DFT results

compound; symmetry; case; functional; remark; maximum zone-center phonon frequency (no LO-TO splitting) [cm^-1]; measured
hexagonal Hf₃Ni₃Ge₂Si; P6̄2m, No. 189; -; PET-OMat-S (machine-learned potential); without LO-TO splitting; 301; -
hexagonal Ti₄ZrSiN₂; P6̄m2, No. 187; -; PBEsol; without LO-TO splitting; 596; -
trigonal Fe₂Ni₇; P3̄1m, No. 162; -; MACE-MPA-0 (machine-learned potential); without LO-TO splitting; 257; -
tetragonal MgZrCd; P4/nmm, No. 129; -; PBEsol; without LO-TO splitting; 229; -
hexagonal Rb₂NaP; P6₃/mmc, No. 194; -; LDA; without LO-TO splitting; 180; -
monoclinic Hf₄N₅; C2/m, No. 12; -; MACE-MPA-0 (machine-learned potential); without LO-TO splitting; 663; -
monoclinic C₆H₂F₄O₂; P2₁/c, No. 14; +3% biaxial strain in the (010) plane; rVV10; without LO-TO splitting; 3319; -
rhombohedral LiBiO₃; R3c, No. 161; -; PBEsol; without LO-TO splitting; 612; -
Sc3Ag2Hg; P4/mmm; -; PET-OMat-S (machine-learned potential); without LO-TO splitting; 193; -
Sr4MgO5; I4/m; -; MACE-MPA-0 (machine-learned potential); without LO-TO splitting; 393; -
hexagonal LaCuO₂; P6₃/mmc, No. 194; -; PBEsol; without LO-TO splitting; 712; LaCuO2 (3-layer polytype, R-3m): highest zone-centre phonon = 652 cm⁻¹ (powder, Raman)
TiPt6Ge6; P6/mmm; -; PET-OMat-S (machine-learned potential); without LO-TO splitting; 256; -